Task: estimate the r2SCAN result for a (301) slab of Fe8Ni intermetallic (I4/mmm).
Answer: surface energy 2.49 J/m²

Task: estimate the r2SCAN result for a (131) slab of Ti5Os intermetallic (Cmmm).
Answer: work function 4.30 eV

Task: estimate the r2SCAN result for a (001) slab of Tm2Cu2Hg intermetallic (P4/mbm).
Answer: surface energy 1.33 J/m²

Task: estimate the r2SCAN result for rock-salt HfN.
Answer: energy above competing phases 37 meV/atom and states at Fermi level 0.30 per eV per atom

Task: estimate the r2SCANh result for potassium indium telluride (K3In2Te4) (P1).
Answer: calculated band gap 1.95 eV

Task: estimate the r2SCAN, from the Fermi surface result for ScAl3 (R-3m).
Answer: mean plasma frequency 4.14 eV

Task: estimate the r2SCAN+rVV10 result for ferroelectric Ta2Bi2SrO9.
Answer: shear modulus 69 GPa and Young's modulus 162 GPa

Q: What does r2SCAN+rVV10 give for stannite HgCu2SiTe4?
A: The shear modulus is 24 GPa and the Young's modulus is 63 GPa.

Q: What does r2SCAN give for rhodium boride (Rh3B) (Cmcm)?
A: The largest atomic moment is 0.42 μB, the magnetisation is 0.30 T, the size of the spin polarisation at Fermi level is 4 % and the lead of parallel spins over the best other order is 6 meV per magnetic atom.

Q: What does r2SCAN give for Ir2In5 intermetallic (P63/mmc)?
A: The magnetic moment is 0.00 μB per atom.

Q: What does r2SCAN give for silver indium aluminum selenide (Ag2InAlSe4) (I-4)?
A: The bulk modulus is 54 GPa.

Task: estimate the r2SCAN+U+rVV10 result for CrCoTeO6 (P21212).
Answer: shear modulus 37 GPa and Young's modulus 94 GPa

Task: estimate the r2SCAN, against HSE06's band edges result for vanadium incorporated on the lanthanum sublattice in lanthanum yttrium oxide (La3YO6) (R-3).
Answer: defect's donor level, below the conduction-band bottom 2.09 eV, defect's acceptor level, above the valence-band top 3.90 eV and defect's deepest level, from the nearer band edge 2.60 eV

Task: estimate the HSE06 result for bismuth indium selenide (BiInSe3) (R3m).
Answer: calculated band gap 1.09 eV
As measured, BiInSe3 (alloy, R-3m) has a band gap of 0.85 eV (film, optical).

Q: What does HSE06 give for TiSrSi2O7 (Cmcm)?
A: The calculated band gap is 5.81 eV.

Task: estimate the r2SCAN with the RPA's correction result for iron aluminum germanide (Fe6AlGe) (P4/mmm).
Answer: mean energy of a set of vacancies with the RPA's correction 1.60 eV